First-principles data

Calculations on InVF3 in No. 221 with rMS-RPBEl yield a maximum spin magnetic moment on a single atom of 2.684 Bohr magnetons.
Calculations on SrTiF6 (strontium hexafluorotitanate) in No. 166 with DFT (PBEsol) yield a G_VRH of 15.55 GPa, an isotropic Young's modulus in the Voigt–Reuss–Hill (VRH) scheme of 43.09 GPa, an elastic tensor component C11 of 85.86 GPa, an elastic tensor component C12 of 64.63 GPa and an elastic tensor component C13 of 36.26 GPa.
With DFT (PBEsol), we obtain for VNb2HfC4 in No. 123 (remark: without LO-TO splitting) a highest-frequency Γ mode without LO–TO splitting of 687 cm-1.
Calculations on Al4TaZr in No. 216 with PET-MAD-S 1.6 (machine-learned potential) (remark: without LO-TO splitting) yield a highest-frequency Γ mode without LO–TO splitting of 538 cm-1.
Calculations on MgCuGa in P-62m with DFT (r2SCAN) yield a crystal density of 5.474 g/cm3, an average nearest-neighbour interatomic distance of 2.571 Å, a cell length a of 6.473 Å, a c of 3.952 Å and an average Ga-site bond length (12 nearest neighbors) of 2.812 Å.
Calculations on ZrS3 (zirconium trisulfide) in No. 11 (-3.6% biaxial strain in the (001) plane) with DFT-LDA yield an average volume per atom of 19 Å³/atom.
With PET-OMAD-S (machine-learned potential), we obtain for Zn4AsPN6 in No. 8 (+1% biaxial strain in the (010) plane) an average volume per atom of 11 Å³/atom.
Calculations on HfSc2SrO6 in No. 164 with PET-OMAD-S (machine-learned potential) (remark: without LO-TO splitting) yield a highest-frequency Γ mode without LO–TO splitting of 804 cm-1.
Calculations on Hf2C in R-3m with AM05 yield an average volume per atom of 16 Å³/atom.
With HISS, we obtain for ZnSiN2 in I-42d (at 15 GPa) a calculated minimum direct energy gap of 5.471 eV.
Calculations on SnInAg2Ba in No. 119 with DFT (PBEsol) yield a lowest ω_opt(Γ) (< 0 if imaginary) of 58.72 cm-1, a phonon-limited basal-plane resistivity at room temperature of 18.00 μΩ cm, an e-ph resistivity at room temperature (I ∥ c) of 43.90 μΩ cm, a dimensionless electron–phonon coupling λ_el-ph of 0.514 and a mean free path l_e of conduction electrons at room temperature of 6.361 nm.
With hybrid DFT (HSE06), we obtain for SnAgNiPd in No. 119 (on the lattice of PdNiCuSn) a net magnetic moment μ of 0.0 μB/atom.
Calculations on Cd3Se2S in Cmc21 with DFT-LDA (remark: doubtful: it includes the strain energy of another functional's geometry) yield a formation energy referenced to the P63mc phases of CdS and CdSe of 1.574 meV atom⁻¹.
Calculations on AuCuY2 in No. 225 with HISS yield a lowest ω_opt(Γ) (< 0 if imaginary) of 52.70 cm-1.
Calculations on PtNi in R-3m (-0.5% biaxial strain in the (11-20) plane) with SevenNet-l3i5 (machine-learned potential) yield an average volume per atom of 13 Å³/atom.
Calculations on C2H3CuClN in No. 11 with r²SCAN+D3(BJ) yield a crystal density of 2.369 g/cm3, an average nearest-neighbour interatomic distance of 1.341 Å, a cell length a of 3.564 Å, a b lattice parameter of 6.252 Å, a c of 8.821 Å and a β angle of the conventional unit cell of 92.55 deg.
Calculations on PbAgCuSrSSe3 in No. 1 with M08-SO yield a calculated band-gap energy of 2.7 eV.
Calculations on LaMo2B2N in I4/mmm with PET-OMAD-S (machine-learned potential) yield an E_f of -0.5 eV atom⁻¹.
Calculations on Li2CaTiO4 in I-42m with hybrid DFT (HSE06) yield a calculated minimum direct energy gap of 6.371 eV and an orientationally averaged effective hole mass (harmonic average) of 3.279 mₑ.
With r²SCAN+D3(BJ), we obtain for YLu5O9 in No. 157 an E_f of -3.9 eV atom⁻¹.
With OFR2, we obtain for SnSc2Mg in No. 123 an E_f of -0.4 eV atom⁻¹.
With DFT-LDA, we obtain for TaScP2 in No. 123 a DOS near E_F (about ±0.2 eV) of 0.503 states/eV per atom and an average band velocity magnitude at E_F of 6.657 10⁵ m/s.
Calculations on SnAgAu in No. 129 with DFT (PBEsol) yield a ρλ along the c-axis of 12.32 10⁻¹⁶ Ω m².
With hybrid DFT (HSE06), we obtain for GaKGe in No. 194 a calculated band-gap energy of 0.7 eV.
With hybrid DFT (HSE06), we obtain for CdMgCa2Sr2As2Sb2 in No. 8 a crystal density of 4.398 g/cm3, an average nearest-neighbour interatomic distance of 2.875 Å, a cell length a of 17.19 Å, a b lattice parameter of 4.510 Å, a c of 7.651 Å and a β angle of the conventional unit cell of 90.12 deg.
Calculations on BaLuCuSe3 in Cmcm with r²SCAN+D3(BJ) yield an average volume per atom of 25 Å³/atom.
With SevenNet-0 (machine-learned potential), we obtain for InScN2 in No. 129 (+1.5% biaxial strain in the (001) plane) a strain-induced change in total energy of 4.627 meV atom⁻¹ and a mean in-plane normal stress in the tension-positive convention of 3.913 GPa.
Calculations on Ga5Al3Sr2S14 in No. 1 with optPBE-vdW yield a calculated band-gap energy of 2.0 eV.
With DFT (r2SCAN), we obtain for HgTl2SiSe4 in No. 121 an E_f of -0.4 eV atom⁻¹.
Calculations on Sn2Ag2CaBa in No. 44 with DFT (r2SCAN) yield a DOS near E_F (about ±0.2 eV) of 0.270 states/eV per atom.
With PET-OMat-S+D3(BJ) (machine-learned potential), we obtain for Zn3Cd4S5Te2 in No. 160 (+1% biaxial strain in the (0001) plane, other dimensions held) (remark: without LO-TO splitting) a highest-frequency Γ mode without LO–TO splitting of 315 cm-1.
When SnO2 (Pbcn) is measured, the band gap is 3.74 eV (film, optical transmission). Calculations on α-PbO2-type tin dioxide with rev-vdW-DF2+U yield a calculated minimum direct energy gap of 1.392 eV.